Calculated properties

- Li2MgMnPd4 (No. 166): PBEsol unit-cell edge length a 4.279 Å, unit-cell edge length c 21.00 Å
- scheelite lanthanum niobate(001) slab, 11.7 Å slab: PBE electron affinity (EA) 3.01 eV
- InGa3Al2P6 (No. 115), neutral vacant Al site, 24 atoms per supercell, pure elements as reference: r2SCAN (remark: doubtful: it includes the strain energy of another functional's geometry) defect formation energy 5.38 eV
- Cu2InAlO4 (No. 164): PBEsol lowest zone-centre optic mode frequency (negative when imaginary) 44.26 cm-1, ⟨ε∞⟩ 5.546
- CaCd2P2(11-20) slab (No. 164), 8.6 Å slab: PBE0@PBE calculated lowest direct band-gap energy E_dir 1.981 eV; vs measured: bulk CaCd2P2 (P-3m1): band gap = 1.58 eV (powder, photoluminescence)
- sphalerite zinc(II) selenide(110) slab, 6.0 Å slab: PBE (remark: doubtful: it includes the strain energy of another functional's geometry) surface energy per unit area 0.42 J m-2; vs measured: surface energy = 0.6 J/m² ((110) face, fracture energy, fracture experiments)
- InGaPSb(11-20) slab (No. 156), 6.3 Å slab: PBE calculated bandgap 0.25 eV
- Hf3Ti3C2N4 (No. 8), neutral vacant Hf site (next to 3 C and 3 N), 36 atoms per supercell, pure elements as reference: optB88-vdW (remark: doubtful: it includes the strain energy of another functional's geometry) defect formation energy 5.05 eV
- ScGaAl2As4 (No. 139), As-site O (next to 2 Al, 2 Ga and 2 Sc), substituted fraction x = 1/16: PBEsol density of electronic states g(E) within roughly 0.4 eV on either side of the Fermi level 0.317 states/eV per atom
- HfZr5N6 (No. 187), neutral vacant Zr site (site 1 of 3), 36 atoms per supercell, pure elements as reference: PET-OMat-S (machine-learned potential) defect formation energy 3.91 eV
- Zr4C3N (No. 166): PW91 density of electronic states g(E) within roughly 0.4 eV on either side of the Fermi level 0.175 states/eV per atom
- Mg3Zn2O5 (No. 166), neutral vacant O site (next to 6 Mg), 40 atoms per supercell, pure elements as reference: MACE-MPA-0 (machine-learned potential) defect formation energy 7.14 eV